Static dielectric constant: calculated and measured

Bi2Mo3O12 (P21/c): lab: 19 (ceramic, at microwave frequency) | calculated: hybrid DFT (HSE06) 21.2; HSEsol 23.5; B3LYP 21.3; PBE0 21.3; DFT-LDA 26.4; r²SCANh 23.8; DFT (PBEsol) 27; DFT (r2SCAN) 25.3
X2-Y2SiO5: lab: 10.96 (middle principal value, infrared generalized ellipsometry) | calculated: hybrid DFT (HSE06) 10.8; r²SCANh 10.7; DFT (r2SCAN) 11; revPBE+D3 11.9; PBE0 10.7; DFT (PBE) 12; DFT-LDA 11.7; HSE06+D3 10.7
layered perovskite Sr2Nb2O7 (Cmc21): lab: 48 (at 10 kHz); 42 (at 100 kHz) | calculated: hybrid DFT (HSE06) 54.7; DFT (PBE) 78.7; r²SCAN+D3 44.3; DFT (PBEsol) 54.04; PBE0 54.6; BLYP 89; DFT (r2SCAN) 48.7; DFT-LDA 47
Na2Mg(SO4)2·4H2O (P21/c): lab: 6.5 (astrakhanite) | calculated: DFT (r2SCAN) 5.5
α-Mg2P2O7 (P21/c): lab: 6.1 (α, ceramic, microwave frequency) | calculated: DFT (PBEsol) 6.95; DFT (r2SCAN) 6.54
antifluorite Li2O: lab: 8.1 (single crystal, 298 K); 8.8 (polycrystal, 298 K); 6 (at 7-15 GHz, before irradiation, microwave cavity perturbation); 8.06 (by infrared reflectivity, on a single crystal) | calculated: hybrid DFT (HSE06) 7.2; DFT (PBEsol) 7.309; DFT (r2SCAN) 6.981; r²SCAN+D3(BJ) 6.608; DFT (PBE) 7.6; r²SCANh 6.9; DFT-LDA 6.881; r²SCAN+D3(BJ)-ATM 6.751
1:2 ordered perovskite Ba3CaTa2O9: lab: 30 (ceramic, at microwave frequency) | calculated: DFT (r2SCAN) 45.14; DFT (PBEsol) 72.95; r²SCAN+D3(BJ) 42.1
quartz (SiO2) (P3121): lab: 4.34 (quartz, single crystal, 290 to 295 K, at 30 MHz); 4.4 (quartz, typical approximate value); 4.5 (quartz, at 1.8 GHz); 4.6 (quartz, 298 K, at 1 MHz) | calculated: DFT (PBE) 4.578; DFT (PBEsol) 4.641
Ba2GdNbO6 (I4/m): lab: 40 (Hakki-Coleman resonator) | calculated: DFT (PBEsol) 50.8; hybrid DFT (HSE06) 50.3; revPBE 75.8; PBE0 49.2; DFT (PBE) 61.2; PBE+D3 49.8; r²SCAN, with HSE06's ε∞ 46.2; DFT-LDA 45
YVO4 (I41/amd): lab: 9.9 (polycrystal, microwave dielectric measurement); 11.03 (polycrystal, microwave TE01δ resonator) | calculated: DFT (PBE) 12.5; B3LYP 11.7; DFT-LDA 10.9; DFT (r2SCAN) 11.17; DFT (PBEsol) 11.54; HSEsol 10.8; r²SCAN+D3(BJ) 10.97; hybrid DFT (HSE06) 11.5
M'-type LuTaO4: lab: 16.2 (M'-type fergusonite, P2/a, ceramic, 300 K, infrared reflectivity fit) | calculated: DFT (r2SCAN) 18.05; r²SCAN+D3(BJ) 16.89; DFT (PBEsol) 18
CsCl-type CsBr: lab: 6.5 (B2, at 0.97 MHz); 6.38 (CsCl structure, 298 K, at 1.6 kHz); 6.74 (CsCl structure, 350 K); 6.51 (CsCl type) | calculated: PBE0 8.46; DFT (PBEsol) 7.986; DFT (r2SCAN) 7.15; DFT-LDA 7.08; hybrid DFT (HSE06) 8.6; DFT (PBE) 9.48; r²SCAN0 6.92; revPBE 14.7